First-principles data

compound, symmetry, case, theory, remark, result, experiment
NaHg, Cmcm, at 1 GPa, PET-OMat-S (machine-learned potential), -, cell volume per atom 25 Å3/atom, NaHg (Cmcm) at ambient pressure: volume = 25.26 Å³/atom (diffraction)
orthorhombic TaV₃Cu₄, Pmm2, -, MS0, -, calculated electronic band gap 0.0 eV, -
orthorhombic W₃RuN₄, Fmm2, -, SevenNet-l3i5 (machine-learned potential), without LO-TO splitting, highest optical phonon frequency at Γ 623 cm⁻¹, -
Pb3CdTe4, R-3m, -1.2% biaxial strain in the (0001) plane, r2SCAN, -, cell volume per atom 33 Å3/atom, -
Ni2Al3, I4/mmm, -, r2SCAN, -, ρ 5.297 g/cm³; nearest-neighbor distance averaged over all atoms 2.457 Å; cell length a 2.965 Å; lattice constant c 14.14 Å; mean distance d_avg of the 8 nearest atoms from the Ni site 2.491 Å, "Ni2Al3 (hexagonal, P-3m1): density = 4.76 g/cm³"
tetragonal Zr₄Ir₄FeCoNi₂Al₄, I4̄2m, +4.5% biaxial strain in the (001) plane, r2SCAN, -, magnetic moment per atom 0.1 Bohr magnetons per atom, -
trigonal In₂AlAs₂Sb, P3̄m1, -1.5% biaxial strain in the (0001) plane, r2SCAN, -, cell length a 3.885 Å; lattice constant c 10.40 Å; ρ 6.454 g/cm³; nearest-neighbor distance averaged over all atoms 2.775 Å; minimum first-shell distance around Al 2.659 Å; d_max from Al to its first coordination shell 2.659 Å, -
HfSn2S4Se2, P-3m1, -, MACE-MPA-0+D3(BJ) (machine-learned potential), -, cell volume per atom 23 Å3/atom, -
orthorhombic Ir₆LiAl₅, Cmmm, +1% uniaxial strain along [001], r2SCAN, doubtful, E_strained − E_unstrained 1.319 meV per atom, -
cubic La₂AgSi, Fm3̄m, -, PET-OMAD-S (machine-learned potential), -, v_L (polycrystal) 3.386 km s⁻¹; isotropic aggregate V_S 1.277 km s⁻¹; Debye temperature (elastic) 147.1 K, -
tetragonal Au₅Al, P4/mmm, -0.8% biaxial strain in the (001) plane, HSE06, doubtful: it relaxed to a cell whose proportions differ from the given one's by over 8%, electronic DOS in a window of about ±0.2 eV centered on the Fermi energy 0.223 states/eV per atom; E_strained − E_unstrained 0.299 meV per atom; mean in-plane normal stress in the tension-positive convention -0.314 GPa, -
orthorhombic GeBrF₃, Cmc2₁, at 3 GPa, optB88-vdW, doubtful, hole eff. mass (directional harmonic avg.) 2.114 m_0, -
hexagonal PtSn, -, -, LDA, doubtful: it includes the strain energy of another functional's geometry, E_form -0.6 eV/atom, "formation enthalpy = -117 kJ/mol, or -0.607 eV per atom (give or take 0.022, at 298 K, by direct calorimetry)"
CuNi5Mn2, I4/mmm, -, rMS-RPBEl, -, calculated electronic band gap 0.0 eV, -
tetragonal Zr₂TaMn₃, P4/mmm, -, LDA, -, magnetic moment per atom 0.0 Bohr magnetons per atom, -
tetragonal La₂Fe₂O₃S₂, I4/mmm, -, v2-sregTM, -, magnetic moment per atom 0.9 Bohr magnetons per atom, -
tetragonal zircon BiVO₄, I4₁/amd, +1.5% uniaxial strain along [001], HSE06, -, cell volume per atom 14 Å3/atom, unstrained BiVO4 (I41/amd): volume = 14.63 Å³/atom (diffraction)
orthorhombic ZrTa₂C, Cmmm, -, PBEsol, -, electronic DOS in a window of about ±0.2 eV centered on the Fermi energy 0.492 states/eV per atom; average Fermi velocity 3.691 10⁵ m/s, -
monoclinic WVSiGe₃, C2, -, r2SCAN, -, E_form 0.0 eV/atom, -
tetragonal NbZrInAl, P4mm, -, HSE06, -, electronic DOS in a window of about ±0.2 eV centered on the Fermi energy 0.353 states/eV per atom, -
tetragonal InCuFe₂S₄, I4̄2m, -, PBEsol, -, electronic DOS in a window of about ±0.2 eV centered on the Fermi energy 0.859 states/eV per atom; maximum atom-resolved spin moment 2.692 μB, -
orthorhombic Nb₂RuIrO₈, Imm2, -, MACE-MPA-0 (machine-learned potential), -, K_0 237 GPa, -
triclinic C₁₇H₁₅NS₄, P1, -, LDA, doubtful: it includes the strain energy of another functional's geometry, E_form 0.1 eV/atom, -
tetragonal La₃CuN₃, P4/mmm, -, MACE-MPA-0 (machine-learned potential), -, E_form -1.2 eV/atom, -